* LiScS<sub>2</sub> (space group I4<sub>1</sub>/amd, No. 141): r²SCAN heat of formation -2.00 eV per atom
* GdFeSi (space group P4/nmm, No. 129): the Hubbard-I limit (on PBEsol, with multiplets scaled to measurement) f-ion valence in the Hubbard-I approximation 3, energy to transfer an electron from the valence band to the f shell (Hubbard-I) 4.9 eV
* TiI2F2 (space group I4/mmm): r2SCAN+D4 volumetric mass density 4.37 g/cc
* UNF (space group P4/nmm, No. 129): r²SCAN largest atomic magnetic moment 1.65 Bohr magnetons, saturation magnetization 0.00 T, energy of the lowest non-ferromagnetic order relative to the ferromagnetic state -2 meV per magnetic atom
* BaEu<sub>2</sub>PtO<sub>5</sub> (space group P4/mbm, No. 127): r²SCAN volumetric mass density 8.98 g/cc, ΔE vs. competing phases -23 meV/atom, cohesive energy (E<sub>coh</sub>) 5.50 eV per atom, D(E<sub>F</sub>) 0.55 per eV per atom
* H<sub>3</sub>P<sub>3</sub>O<sub>2</sub>Cl<sub>8</sub> (space group P1, No. 1): r2SCAN+D4 theoretical direct gap E<sub>g</sub>^dir 4.25 eV
* Li<sub>2</sub>MnSi (space group P4/nmm, No. 129): r²SCAN theoretical direct gap E<sub>g</sub>^dir 0.84 eV
* KNaMnI<sub>4</sub> (space group I-4, No. 82): r²SCAN heat of formation -1.20 eV per atom